Q: What does r2SCAN give for a (11-20) film of RbRuF6 (about 8 Å thick)?
A: The valence band maximum below the vacuum level is 8.5 eV.

Q: What does r²SCAN+D3(BJ) give for the ordered Cd₀.₂Zn₀.₈Se₀.₂Te₀.₈ (100) surface in Imm2, no. 44 (8.6 Å thick film)?
A: The valence band maximum below the vacuum level is 5.6 eV.

Q: What does r2SCAN give for the ordered Cd₀.₅Zn₀.₅Te (110) surface in Pmc2₁, no. 26 (7.7 Å thick film)?
A: The valence band maximum below the vacuum level is 5.5 eV.

Q: What does PBEsol give for the (010) surface of ZnMoO4 in P21/c (10.2 Å film)?
A: The valence band maximum below the vacuum level is 7.7 eV.

Task: estimate the MS0 result for the Al₂Si₂O₇ (010) surface in P2₁/c, no. 14 (4.7 Å thick film).
Answer: valence band maximum below the vacuum level 7.6 eV

Q: What does mBEEF give for the (100) surface of Al6AsSb5 in C2 (12.9 Å film)?
A: The valence band maximum below the vacuum level is 5.4 eV.

Task: estimate the HISS result for the (100) surface of In2Ga3As2Sb3 in Imm2 (6.5 Å film).
Answer: valence band maximum below the vacuum level 5.1 eV

Q: What does TASK give for the (110) surface of CrTi2Te4 in C2/m (3.6 Å film)?
A: The valence band maximum below the vacuum level is 4.9 eV.

Task: estimate the PBEsol result for a two-dimensional structure of ordered W₀.₅Mo₀.₅S₁.₅Se₀.₅ (remark: doubtful).
Answer: valence band maximum below the vacuum level 5.9 eV

Q: What does HSE12+SOC give for the ordered In₀.₈Ga₀.₂As₀.₆Sb₀.₄ (112̄0) surface in R3m, no. 160 (8.7 Å thick film)?
A: The valence band maximum below the vacuum level is 5.2 eV.

Q: What does r2SCAN give for the ordered Cd₀.₈Zn₀.₂Te (100) surface in I4̄, no. 82 (20.2 Å thick film)?
A: The valence band maximum below the vacuum level is 5.4 eV.

Q: What does PBEsol give for the MgLa₂NbO₆ (112̄0) surface in R3̄, no. 148 (5.7 Å thick film)?
A: The valence band maximum below the vacuum level is 3.2 eV.

Q: What does PBEsol give for the SrHOBr (112̄0) surface in P6₃mc, no. 186 (10.4 Å thick film)?
A: The valence band maximum below the vacuum level is 6.0 eV.

Task: estimate the HSE06 result for the (11-20) surface of TlPtAsO6 in P312 (10.2 Å film).
Answer: valence band maximum below the vacuum level 7.9 eV

Q: What does AM05 give for the Cs₂AgFeCl₆ (110) surface in Fm3̄m, no. 225 (10.7 Å thick film) (remark: not the ground state)?
A: The valence band maximum below the vacuum level is 5.4 eV.

Task: estimate the HSE06@PBE result for the (11-20) surface of InAlPSb in P3m1 (4.2 Å film).
Answer: valence band maximum below the vacuum level 5.8 eV

Q: What does HSEsol give for the (001) surface of Cs2Po5 in C2/m (10.6 Å film)?
A: The valence band maximum below the vacuum level is 3.5 eV.

Q: What does r²SCAN+rVV10 give for the (100) surface of NaMg2AlSe4 in I-42m (15.7 Å film)?
A: The valence band maximum below the vacuum level is 5.9 eV.

Q: What does BLYP give for the SrCaMgAsSb (100) surface in Cmc2₁, no. 36 (4.5 Å thick film)?
A: The valence band maximum below the vacuum level is 2.7 eV.

Task: estimate the HSE06 result for the CdSn₃Se₄ (101̄0) surface in R3̄m, no. 166 (6.0 Å thick film).
Answer: valence band maximum below the vacuum level 4.9 eV

Q: What does HSE06 give for the (100) surface of SrInAlTe4 in P4/nbm (8.2 Å film)?
A: The valence band maximum below the vacuum level is 6.1 eV.

Task: estimate the HSE06 result for the (110) surface of Tl2ReCl2Br4 in C2/m (11.5 Å film) (remark: not the ground state).
Answer: valence band maximum below the vacuum level 6.7 eV

Task: estimate the HISS result for the ordered In₀.₅Ga₀.₅P₀.₇₅As₀.₂₅ (112̄0) surface in P3m1, no. 156 (10.1 Å thick film).
Answer: valence band maximum below the vacuum level 5.8 eV

Q: What does rev-vdW-DF2 give for a two-dimensional structure of ordered GeS₀.₅Se₀.₅ in Pmc2₁, no. 26 (3-layer slab) (remark: doubtful)?
A: The valence band maximum below the vacuum level is 4.6 eV.
In the lab, GeS0.5Se0.5 (alloy, Pnma) shows an ionisation energy of 5.6 eV (XPS).